{"formula": "BiMn₂Na₃O₆", "sg": "C2, monoclinic", "case": "biaxial ε_∥ = +1.5%, (001) plane", "xc": "DFT-PBEsol", "max. atomic spin moment m_s [Bohr magnetons]": 3.475, "strain-induced change in total energy [meV per atom]": 3.531, "average of the two in-plane principal stresses (tension taken as positive) [GPa]": 3.329}
{"formula": "MnPt₂Ti", "sg": "P4/mmm, tetragonal", "xc": "PBEsol+SOC", "electronic density of states near the Fermi level (within about 0.2 eV) [states/eV per atom]": 0.726, "max. atomic spin moment m_s [Bohr magnetons]": 2.926, "largest orbital moment magnitude on any atom [Bohr magnetons]": 0.040}
{"formula": "SrLiZnAs2", "sg": "I-4m2", "case": "on the lattice of SrPdZnAs2", "xc": "DFT (LDA)", "electronic density of states near the Fermi level (within about 0.2 eV) [states/eV per atom]": 0.393}
{"formula": "α-N₄Si₃", "sg": "P31c, trigonal", "xc": "GFN1-xTB (tight binding)", "calculated band gap E_g [eV]": 4.8, "observed": "optical gap 5.6 eV (powder, diffuse reflectance edge)"}